Computed values

When Bi (R-3m) is measured, the volume is 35.07 Å³/atom (78 K, diffraction). MACE-MPA-0 (machine-learned potential) gives simple cubic Bi (Pm-3m) a volume per atom of 35.1 Å3/atom.

r2SCANh predicts that layered LiCoO2 (R-3m) (+1.5% uniaxial strain along [0001]) has a theoretical minimum direct energy gap of 3.313 eV.

DFT (LDA) predicts that TaWO₄ (Pmn2₁, no. 31) has a near-Fermi-level density of states (DOS, window half-width ≈ 0.4 eV) of 0.379 states/eV per atom.

DFT-PBEsol predicts that CaNa₂ZrS₄ (Pc, no. 7) has a heat of formation of -1.58 eV per atom.